First-principles data

At the DFT-PBEsol level, vanadium(III) chloride (VCl$_{3}$) (No. 167) shows a formation energy of -1.25 eV/atom. As measured, VCl3 (R-3) has a formation enthalpy of -580.7 kJ/mol (298 K). At the DFT-PBEsol level, K$_{2}$LaAgI$_{6}$ (No. 164) shows a formation energy of -1.37 eV/atom. At the optB86b-vdW level, MgCu3B (P63/mmc) shows a formation energy of 0.08 eV/atom. At the vdW-DF-cx level, Y$_{2}$AgSn (No. 225) shows a formation energy of -0.60 eV/atom. According to MACE-MPA-0 (machine-learned potential), CaTi$_{2}$S$_{5}$ (No. 5) has a formation energy of -1.33 eV/atom. At the PET-OMat-S (machine-learned potential) level, Ca$_{2}$Co$_{2}$AgAuGe$_{4}$ (No. 21) (remark: not the ground state) shows a formation energy of -0.30 eV/atom. According to mBEEF, tin sesquisulfide (Sn$_{2}$S$_{3}$) (No. 164) (remark: doubtful: it includes the strain energy of another functional's geometry) has a formation energy of -0.31 eV/atom. Measurements on Sn2S3 (Pnma) find a formation enthalpy of -63 kcal/mol (298 K). At the DFT (r2SCAN) level, Co$_{3}$NiF$_{4}$Br$_{4}$ (No. 8) (remark: doubtful: it includes the strain energy of another functional's geometry) shows a formation energy of -1.45 eV/atom. At the RPA@PBEsol level, Ta$_{2}$MnRu (No. 225) (remark: doubtful: it includes the strain energy of another functional's geometry) shows a formation energy of -0.27 eV/atom. At the r²SCAN+rVV10 level, MgZnTe2 (R3m) (remark: doubtful: it includes the strain energy of another functional's geometry) shows a formation energy of -0.76 eV/atom. At the DFT-PBEsol level, BaSc$_{2}$O$_{2}$ (No. 139) shows a formation energy of -2.29 eV/atom. According to vdW-DF-C09, Sr$_{3}$Sc$_{2}$Ag$_{2}$O$_{5}$Se$_{2}$ (No. 139) (remark: doubtful: it includes the strain energy of another functional's geometry) has a formation energy of -2.68 eV/atom. At the PET-OMat-S (machine-learned potential) level, Mg$_{4}$Nb$_{2}$Pd$_{3}$Au$_{3}$ (No. 139) shows a formation energy of -0.49 eV/atom. According to r²SCAN+SOC, SrAuPdSi$_{2}$ (No. 119) has a formation energy of -0.66 eV/atom. At the BEEF-vdW level, Ca2SrHf2O7 (I4/mmm) shows a formation energy of -3.33 eV/atom. According to hybrid DFT (HSE06), CdHgZn$_{4}$Se$_{2}$Te$_{4}$ (No. 3) (remark: doubtful: it includes the strain energy of another functional's geometry) has a formation energy of -0.45 eV/atom. At the optB86b-vdW level, LaCu5 (F-43m) shows a formation energy of -0.12 eV/atom. When LaCu5 (P6/mmm) is measured, the formation enthalpy is -75.7 kJ/mol, or -0.131 eV/atom (298 K). According to DFT-PBEsol, tantalum arsenide (TaAs) (No. 109) has a formation energy of -0.61 eV/atom. According to DFT-PBEsol, NaAgO (No. 67) has a formation energy of -0.77 eV/atom. According to SCAN+rVV10, lithium hexafluoroniobate (LiNbF$_{6}$) (No. 225) has a formation energy of -3.40 eV/atom. According to r²SCAN+SOC, B$_{2}$Al$_{3}$N$_{3}$P$_{2}$ (No. 160) has a formation energy of -0.58 eV/atom. At the DFT (r2SCAN) level, KInS (No. 11) shows a formation energy of -0.89 eV/atom. According to SevenNet-0+D3(BJ) (machine-learned potential), MgSc$_{2}$GeO$_{6}$ (No. 146) has a formation energy of -2.94 eV/atom. At the DFT (LDA) level, CsRbNa$_{2}$TiTe$_{4}$ (No. 3) shows a formation energy of -0.89 eV/atom. At the hybrid DFT (HSE06) level, FrRb$_{2}$Ag$_{3}$P$_{2}$ (No. 166) shows a formation energy of -0.35 eV/atom. At the AM05 level, MoNi$_{6}$Zn (No. 123) (remark: doubtful: it includes the strain energy of another functional's geometry) shows a formation energy of -0.18 eV/atom. At the DFT (r2SCAN) level, Ta$_{2}$Al$_{3}$Co$_{3}$ (No. 21) (remark: doubtful) shows a formation energy of -0.10 eV/atom. According to r²SCAN+D3(BJ), magnesium silicide (Mg$_{2}$Si) (No. 225) has a formation energy of -0.21 eV/atom. When it is measured, the formation enthalpy is -67 kJ/mol. At the MACE-MPA-0 (machine-learned potential) level, Hf2SnN MAX phase (P63/mmc) shows a formation energy of -1.05 eV/atom. At the DFT-PBEsol level, SrAu$_{2}$Al$_{3}$ (No. 191) shows a formation energy of -0.56 eV/atom. At the DFT (r2SCAN) level, TaNbWRu (P4mm) shows a formation energy of -0.27 eV/atom. According to DFT (r2SCAN), Ca2SbBr (R-3m) has a formation energy of -1.65 eV/atom.